DFT results

Crystal & Space group & System & Functional & Computed band gap [eV] & observed \\
\hline
Al2In3P5 & #5 & - & HSE06 hybrid DFT & 2.38 & Al2In3P5 (alloy, P63mc): band gap = 2.23 eV (nanostructure, 300 K, photoluminescence) \\
Lu2MgB6 & #191 & - & HSE03 & 0.00 & - \\
FeCr2 & #69 & - & r2SCAN meta-GGA & 0.00 & - \\
TeAsI & #11 & sheet, 3-layer stack & HSE06+D3 & 1.43 & - \\
ZrTa2 & P63/mmc & - & r2SCAN meta-GGA & 0.00 & - \\
(10-10) CuAu2Sr surface & #166 & t_film = 7.7 Å & r2SCAN meta-GGA & 0.00 & - \\
CdCaI4 & #12 & - & HSE06+D3 & 3.38 & - \\
CaMgAgGa & F-43m & - & HSEsol & 0.00 & - \\
(110) Al3AuY4 surface & #123 & t_film = 12.6 Å & HSE06 hybrid DFT & 0.00 & - \\
(100) HgCd4O5 surface & #12 & t_film = 4.8 Å & r2SCAN meta-GGA & 0.34 & - \\
(11-20) CrNaSe2 surface & #160 & t_film = 3.7 Å & DFT-LDA & 0.00 & - \\
(110) Ru5TaSi4 surface & #123 & t_film = 4.1 Å & vdW-DF-C09 & 0.00 & - \\